First-principles data

* trigonal TiCrMo$_2$C$_2$N$_2$ [P3m1, no. 156], 1:1 superlattice: PET-OMat-S (machine-learned potential) VRH shear modulus G 200.9 GPa, VRH Young's modulus 498.0 GPa, maximum zone-centre vibrational frequency of the computational cell 732.8 cm⁻¹, VRH Poisson's ratio 0.239, speed of sound (longitudinal, polycrystalline) 8.915 km/s, aggregate shear-wave velocity V$_S$ 5.219 km/s
* hexagonal tantalum niobium boride (TaNbB$_4$) [P6/mmm, no. 191], 1:1 superlattice: r2SCAN+SOC cell volume per atom 9.2 Å³/atom
* tetragonal Ca$_6$SiGeO$_2$ [P4/mmm, no. 123], 1:1 superlattice: HSE03 (remark: doubtful: differences from other cells or methods may come from unequal k-meshes, smearings or other settings) calculated band gap 0.36 eV [experiment: Ca6SiGeO2 (alloy, Pnma): band gap 0.84 eV (diffuse reflectance)]
* BaSnN2 [I-42d]: GGA-PBEsol m$_e$* 0.28 m_0
* scheelite-type SrMoO$_4$ [I4$_1$/a, no. 88]: MS-PBEl (remark: doubtful: it includes the strain energy of another functional's geometry) enthalpy of formation -2.52 eV/atom [experiment: formation enthalpy -1549 kJ/mol (298 K, Kubaschewski's thermochemical tables)]
* cubic perovskite BaZrO$_3$: HSE calculated band gap 4.73 eV [experiment: band gap 5.0 eV (perovskite, powder, optical spectroscopy)]
* Ti10VCr [P-62m], 1 + 1 superlattice: DFT-LDA magnetic moment per atom 0.21 Bohr magnetons per atom
* monoclinic ZrPtSSe$_3$ [Cm, no. 8]: rev-vdW-DF2 enthalpy of formation -0.88 eV/atom
* antifluorite Mg$_2$C: GGA-PBEsol calculated band gap 0.68 eV
* AgAu [Pm-3m], 1 + 1 superlattice: r²SCAN DOS near E$_F$ (about ±0.4 eV) 0.264 states/eV per atom
* monoclinic titanium vanadium boride (TiVB$_2$) [C2/m, no. 12], 2:2 superlattice: GGA-PBEsol calculated band gap 0.00 eV
* tetragonal Mg$_2$GeSiN$_4$ [I$\bar{4}$, no. 82]: GGA-PBEsol m$_e$* 0.35 m_0
* ZrVPt4Ga2 [P-6m2], 1 + 1 superlattice: HSE DOS near E$_F$ (about ±0.4 eV) 0.292 states/eV per atom
* D03 Fe$_3$Ga: RPA@PBEsol (remark: doubtful: it includes the strain energy of another functional's geometry) enthalpy of formation -0.11 eV/atom
* tetragonal Hf$_4$GaSn intermetallic [P4/mcc, no. 124], 1:1 superlattice: PET-MAD-S 1.6 (machine-learned potential) VRH shear modulus G 58.45 GPa, VRH Young's modulus 148.2 GPa, VRH Poisson's ratio 0.268, speed of sound (longitudinal, polycrystalline) 3.930 km/s, aggregate shear-wave velocity V$_S$ 2.213 km/s, elastic Debye temperature θ$_D$ 266.0 K
* trigonal magnesium zinc sulfide (MgZnS$_2$) [P3m1, no. 156], 1:1 superlattice: r²SCAN cell volume per atom 21.1 Å³/atom
* Mg2SnGeO6 [C2/m], 1 + 1 superlattice: MS0 median optical transition energy 10.24 eV
* tetragonal MnFeNi$_4$GaSi [P4/mmm, no. 123], 1:1 superlattice: MACE-MPA-0 (machine-learned potential) K$_0$ 169 GPa
* trigonal barium indium tin hydride (BaInSnH) [P3m1, no. 156]: r2SCAN+D3(BJ) (remark: doubtful: it includes the strain energy of another functional's geometry) enthalpy of formation -0.61 eV/atom
* monoclinic CdTeSe$_2$ [C2/m, no. 12]: r²SCAN average distance from Te to its 4 nearest neighbors 2.825 Å
* Mo2Ni3Pt3 [R-3m], 1 + 1 superlattice: vdW-DF-cx (remark: doubtful) magnetic moment per atom 0.23 Bohr magnetons per atom
* rhombohedral HgCdSSe [R3m, no. 160]: r²SCAN enthalpy of formation -0.49 eV/atom
* SnAsSe$_3$, sheet, bilayer, one layer rotated by 180°, Se over deeper-lying Se: DFT-LDA work function φ 5.30 eV
* trigonal Ru$_3$AsP [P3m1, no. 156], 3:3 superlattice: HSE DOS near E$_F$ (about ±0.4 eV) 0.387 states/eV per atom
* Ga2 S1 Se1 Te1 [Cc]: PET-OMAD-S (machine-learned potential) VRH shear modulus G 14.97 GPa, VRH Young's modulus 37.21 GPa, maximum zone-centre vibrational frequency of the computational cell 343.6 cm⁻¹, VRH Poisson's ratio 0.243, speed of sound (longitudinal, polycrystalline) 3.149 km/s, aggregate shear-wave velocity V$_S$ 1.835 km/s
* orthorhombic PtAuAl intermetallic [Cmme, no. 67], 2:2 superlattice: GGA-PBEsol DOS near E$_F$ (about ±0.4 eV) 0.276 states/eV per atom
* tetragonal CaLaTeSe [P4/mmm, no. 123], 3:3 superlattice: r²SCAN cell volume per atom 30.6 Å³/atom
* trigonal Rh$_2$AlGa intermetallic [P$\bar{3}$m1, no. 164], 3:3 superlattice: r²SCAN DOS near E$_F$ (about ±0.4 eV) 0.376 states/eV per atom
* GaAlSeS, sheet, bilayer, parallel stacking, Se over Se: HSE06+D3 (remark: doubtful) ionization energy 5.52 eV
* monoclinic SrCoPdGa intermetallic [P2$_1$/m, no. 11], 2:2 superlattice: MACE-MPA-0 (machine-learned potential) K$_0$ 40 GPa
* trigonal hafnium vanadium selenide (HfVSe$_4$) [P$\bar{3}$m1, no. 164]: rMS-RPBEl magnetic moment per atom 0.18 Bohr magnetons per atom
* orthorhombic Hf$_2$Zr$_2$FeCoNi$_2$ [Amm2, no. 38], 2:2 superlattice: r²SCAN calculated band gap 0.00 eV